Calculated properties

Task: estimate the G₀W₀@r²SCAN result for jeppeite (K2Ti6O13) (C2/m) (on the r2SCAN structure).
Answer: calculated band gap E$_g$ 4.6 eV
Experiment gives it a band gap of 3.5 eV (powder).

Q: What does GW (G₀W₀@HSE06) give for Ag2HgGeSe3S (Cm)?
A: The calculated band gap E$_g$ is 1.2 eV.

Task: estimate the HSE06 hybrid DFT result for ScCr$_2$HfS$_6$ (R3).
Answer: calculated band gap E$_g$ 0.3 eV

Task: estimate the GW (G₀W₀@HSE06) result for Cu2GeSe3 (Cc).
Answer: calculated band gap E$_g$ 0.5 eV
Experiment gives it a band gap of 0.81 eV (300 K, optical absorption edge).

Task: estimate the HSE06 hybrid DFT result for a random alloy of SnSe0.1Te0.9 (Pnma).
Answer: calculated band gap E$_g$ 0.6 eV

Q: What does HSE06 hybrid DFT give for Cs$_2$LiCdF$_6$ (Fm$\bar{3}$m)?
A: The calculated band gap E$_g$ is 0.3 eV.

Task: estimate the GW (G₀W₀@r²SCAN) result for Ag$_3$AsS$_4$ (Pmn2$_1$).
Answer: calculated band gap E$_g$ 1.8 eV

Task: estimate the G₀W₀@HSE06 result for PbVO$_2$(SeO$_3$)F (Pbca) (on the r2SCAN structure).
Answer: calculated band gap E$_g$ 5.0 eV
Experimentally, PbVO2(SeO3)F (orthorhombic) has a band gap of 2.69 eV.

Task: estimate the G₀W₀@r²SCAN, plus r²SCAN's shift by spin-orbit coupling result for SrCu$_2$O$_2$ (I4$_1$/amd) (on the r2SCAN structure).
Answer: calculated band gap E$_g$ 3.2 eV
As measured, it has a band gap of 3.2 eV (p-type).

Task: estimate the HSE06 hybrid DFT result for C$_{26}$H$_{22}$Cl$_2$IrN$_6$ (P$\bar{1}$).
Answer: calculated band gap E$_g$ 1.0 eV

Task: estimate the HSE06 hybrid DFT result for Tl3PbPu2S6 (C2/m).
Answer: calculated band gap E$_g$ 1.0 eV

Task: estimate the r²SCAN+rVV10 result for K$_2$PaSnS$_4$ (P2/m).
Answer: calculated band gap E$_g$ 0.7 eV

Task: estimate the GW (G₀W₀@r²SCAN) result for Na$_2$Ti$_6$O$_{13}$ (C2/m).
Answer: calculated band gap E$_g$ 4.7 eV
Experimentally, Na2Ti6O13 (C2/m) has a band gap of 3.5 eV (powder).

Q: What does HSE06 hybrid DFT give for Tl$_2$CrSnBr$_6$ (P$\bar{1}$)?
A: The calculated band gap E$_g$ is 2.0 eV.

Task: estimate the GW (G₀W₀@HSE06) result for Cu$_2$ZnSnTe$_3$Se (Cm).
Answer: calculated band gap E$_g$ 0.6 eV

Task: estimate the GW (G₀W₀@r²SCAN) result for trirutile V$_2$WO$_6$.
Answer: calculated band gap E$_g$ 0.6 eV

Q: What does GW (G₀W₀@HSE06) give for CuHg$_2$InS$_4$ (Pmn2$_1$)?
A: The calculated band gap E$_g$ is 0.9 eV.

Q: What does G₀W₀@PBE give for Ba$_3$Sr$_2$Ti$_5$O$_{15}$ (C2/m) (on the r2SCAN structure)?
A: The calculated band gap E$_g$ is 3.3 eV.
Measurements on Ba0.6Sr0.4TiO3 (alloy, Pm-3m) find an optical gap of 3.1 eV (ceramic, UV-vis absorption).

Q: What does GW (G₀W₀@r²SCAN) give for Ag2CdSnS4 (Pmn21)?
A: The calculated band gap E$_g$ is 1.6 eV.

Q: What does G₀W₀@PBE give for pseudobrookite MgTi$_2$O$_5$ (on the r2SCAN structure)?
A: The calculated band gap E$_g$ is 4.7 eV.
In the lab, it shows a band gap of 3.6 eV (298 K).

Q: What does GW (G₀W₀@r²SCAN) give for Cu2Ga2TeS3 (C2)?
A: The calculated band gap E$_g$ is 1.8 eV.

Q: What does HSE06 hybrid DFT give for CeF8NaSr2 (I-4m2)?
A: The calculated band gap E$_g$ is 4.8 eV.

Q: What does HSE06 hybrid DFT give for KCa$_2$CeBr$_8$ (P2/m)?
A: The calculated band gap E$_g$ is 4.8 eV.

Task: estimate the GW (G₀W₀@r²SCAN) result for SrLa$_3$MgAlO$_8$ (Amm2).
Answer: calculated band gap E$_g$ 4.8 eV